Calculated properties

Within PBEsol+SOC, HfPdTe4 (space group P-3m1) is found to have a D(E) averaged from about 0.2 eV below to about 0.2 eV above EF of 0.452 states/eV per atom. SrMg2InGe (space group I4mm) was studied in r2SCAN, where its D(E) averaged from about 0.2 eV below to about 0.2 eV above EF equals 0.243 states/eV per atom, its Drude plasma energy ħω_p averaged over directions equals 4.116 eV, its free-carrier plasma energy in the ab plane equals 4.707 eV, its ħω_p,c equals 2.553 eV, its ρ × λ (directional average) equals 24.96 10⁻¹⁶ Ω m² and its basal-plane resistivity scaling figure of merit (ρ0λ) equals 19.36 10⁻¹⁶ Ω m². Within r2SCAN, tetragonal Lu3N3O4Si2 (space group I-4m2) is found to have a directionally averaged hole effective mass (harmonic mean) of 1.055 m_0. Within MACE-MPA-0 (machine-learned potential), trigonal Al6AsN2P3 (space group P3m1) (remark: without LO-TO splitting) is found to have a top zone-centre optical mode of 681 cm⁻¹. Within HSE06, orthorhombic HgSe2TeZn2 (space group Imm2) is found to have a highest phonon frequency at q = 0 for the cell used in the calculation of 202.7 cm⁻¹. Within r2SCAN, tetragonal BCHf2 (space group P4/nmm) is found to have a formation energy of -0.80 eV per atom. Within PBEsol, orthorhombic Ag5Pd (space group Cmmm) is found to have a cell volume per atom of 16.2 Å³ per atom. rhombohedral tungsten sesquioxide (space group R-3c) was studied in r2SCAN, where its ρ equals 13.06 g/cm3, its nearest-neighbor distance averaged over all atoms equals 2.071 angstrom, its a-axis length equals 4.603 angstrom, its cell parameter along the c axis equals 17.28 angstrom and its average distance from W to its 6 nearest neighbors equals 2.102 angstrom. Within PET-OMAD-S+D3(BJ) (machine-learned potential), monoclinic BrGaI2 (space group Cm) is found to have a cell volume per atom of 33.4 Å³ per atom. Within PET-OMat-S (machine-learned potential), Ba2Ni2In (space group R-3m) is found to have a cell volume per atom of 33.6 Å³ per atom. Nb2N (space group P42/mnm) was studied in r2SCAN, where its ρλ along the c-axis equals 9.246 10⁻¹⁶ Ω m². Within HSE06, rhombohedral Ag2AuPt (space group R3m) is found to have a formation energy of -0.04 eV per atom. diamond (carbon) ((110) plane strained biaxially by +1.5%) was studied in PBEsol, where its energy difference ΔE with respect to the unstrained lattice equals 9.369 meV per atom and its average of the two in-plane principal stresses (tension taken as positive) equals 17.69 GPa. tetragonal Ba3O7Ti2 (space group I4/mmm) was studied in HSE06, where its theoretical band gap equals 3.41 eV. orthorhombic ordered In0.4Ga0.6As (space group Imm2) was studied in PET-OMat-S (machine-learned potential), where its Voigt–Reuss–Hill shear modulus equals 31.25 GPa, its E_Hill equals 78.58 GPa, its Hill-averaged Poisson ratio equals 0.257, its empirical Vickers hardness estimate equals 4.719 GPa, its isotropic aggregate VP equals 4.295 km/s and its S-wave velocity of the polycrystalline material equals 2.455 km/s. Within DD-r2SCANH+SOC, monoclinic AlGaO8P2 (space group Cm) (in the unit cell of AlGaV2O8) is found to have a theoretical band gap of 4.81 eV. cubic LuMg3 (space group Fm-3m) was studied in PBEsol (remark: without LO-TO splitting), where its top zone-centre optical mode equals 241 cm⁻¹. Within HSE06, burnt lime ((111) in-plane biaxial strain of +1.6%, no out-of-plane cell relaxation) is found to have a theoretical band gap of 5.22 eV. When unstrained CaO (Fm-3m) is measured, the optical gap is 6.9 eV (at an unstated temperature). hexagonal ordered YTe0.5S0.5 (space group P6_3/mmc) was studied in r2SCAN, where its e-ph resistivity at 300 K (I ∥ ab) equals 28.23 micro-ohm cm, its c-axis electron-phonon resistivity at 300 K equals 81.87 micro-ohm cm, its electron-phonon coupling strength λ equals 0.160 and its 300 K electron mean free path equals 14.19 nm. Within r2SCAN, rhombohedral Mg2S3Te2Zn3 (space group R3m) (remark: without LO-TO splitting) is found to have a top zone-centre optical mode of 366 cm⁻¹. ZrSb2O6F2 (space group P-3m1) was studied in SevenNet-0+D3(BJ) (machine-learned potential), where its Voigt–Reuss–Hill shear modulus equals 24.87 GPa, its E_Hill equals 63.60 GPa, its c11 equals 148.7 GPa, its c12 equals 73.71 GPa, its c13 equals 29.57 GPa and its c33 equals 29.98 GPa. tetragonal As2Co2HfZr (space group P-4m2) was studied in PBEsol+U, where its softest optical mode frequency at q = 0 (negative if unstable) equals 120.0 cm⁻¹. cubic ordered MgS0.25Se0.75 (space group Pm-3m) (-1.5% [001] uniaxial strain) was studied in vdW-DF2, where its cell volume per atom equals 21.0 Å³ per atom. orthorhombic BiCuHfS4 (space group Imma) was studied in r2SCAN+rVV10, where its cell volume per atom equals 21.8 Å³ per atom. hexagonal CGeSn2 (space group P6_3mc) was studied in HSE06, where its cell volume per atom equals 21.8 Å³ per atom. trigonal BeCd2Te3 (space group P3m1) ((0001) in-plane biaxial strain of +2.4%, no out-of-plane cell relaxation) was studied in r2SCAN, where its energy difference ΔE with respect to the unstrained lattice equals 10.06 meV per atom and its average of the two in-plane principal stresses (tension taken as positive) equals 2.060 GPa. hexagonal hafnium monosulfide (space group P6_3/mmc) (in the unit cell of TiS) was studied in r2SCAN, where its softest optical mode frequency at q = 0 (negative if unstable) equals 160.3 cm⁻¹. Within HSE06+D3, WMoSe4 (space group Cm) (at 6 GPa) is found to have an a-axis length of 12.34 angstrom, a b of 3.218 angstrom, a cell parameter along the c axis of 5.573 angstrom, a ρ of 9.041 g/cm3, a nearest-neighbor distance averaged over all atoms of 2.489 angstrom and a shortest center-to-vertex distance in the W coordination polyhedron of 2.487 angstrom. CsKH2I4 (space group I422) was studied in r2SCAN (remark: without LO-TO splitting), where its top zone-centre optical mode equals 756 cm⁻¹. rhombohedral Al2AsB3P4 (space group R3m) was studied in r2SCAN+D3(BJ), where its electron effective mass equals 0.39 m_0. hexagonal Ba5CaO18Sr2Ta4 (space group P-6) was studied in r2SCAN (remark: doubtful: the cell and its end members may not have kept one structure), where its Ba3SrTa2O9–Ca3SrTa2O9 mixing energy (P63/m endmembers as reference) equals 33.17 meV per atom. ZnCdSn3O8 (space group Cm) was studied in HSE06, where its highest phonon frequency at q = 0 for the cell used in the calculation equals 680.0 cm⁻¹.